Simulation summary

1. Hf2Ti7 [Amm2], +3% [100] uniaxial strain: PBE cell volume per atom 18.8 Å^3/atom
2. NiAg [R-3m]: PET-OMat-S (machine-learned potential) cell volume per atom 14.2 Å^3/atom
3. KMgScN2 [P-4m2]: PET-OMAD-S+D3(BJ) (machine-learned potential) cell volume per atom 18.1 Å^3/atom
4. Fe (iron) [Im-3m]: LDA cell volume per atom 10.4 Å^3/atom [experiment: volume = 11.78 Å³/atom (298 K, diffraction)]
5. AlBP2 [P3m1]: LDA cell volume per atom 15.5 Å^3/atom
6. Fe3Si [Pm-3m]: PBE cell volume per atom 11.4 Å^3/atom [experiment: Fe3Si (Fm-3m): volume = 11.34 Å³/atom (diffraction)]
7. Pb2BiTaO6 [Amm2]: rSCAN cell volume per atom 16.7 Å^3/atom
8. Fe2Mo [P6_3/mmc], -1% [11-20] uniaxial strain: EAM (force field) cell volume per atom 13.1 Å^3/atom
9. ZrPbS [P4/nmm], -1.5% equibiaxial strain in (001): PET-OMAD-S (machine-learned potential) cell volume per atom 20.9 Å^3/atom
10. CuAlAsCl [R3m]: PBEsol+U cell volume per atom 21.3 Å^3/atom
11. WPN3 [Amm2], +2% equibiaxial strain in (010): PET-OMAD-S (machine-learned potential) cell volume per atom 13.7 Å^3/atom
12. ordered Ge0.5Si2.5N4 [I-4], +1.6% equibiaxial strain in (001): SevenNet-l3i5 (machine-learned potential) cell volume per atom 10.2 Å^3/atom
13. ordered In0.25Ga0.375Al0.375N [Pm], Pm site ordering, fraction of unlike pairs = 60%: PBEsol cell volume per atom 12.0 Å^3/atom
14. ordered Mg0.5Zn0.5O [P3m1], +1.2% equibiaxial strain in (0001): rigid-ion Morse (force field) cell volume per atom 11.9 Å^3/atom
15. SrHf3O6 [P4/mmm]: MACE-MPA-0 (machine-learned potential) cell volume per atom 13.9 Å^3/atom
16. CaMg2Sb2 [P-3m1]: PBE+D3 cell volume per atom 28.5 Å^3/atom [experiment: volume = 28.51 Å³/atom (diffraction)]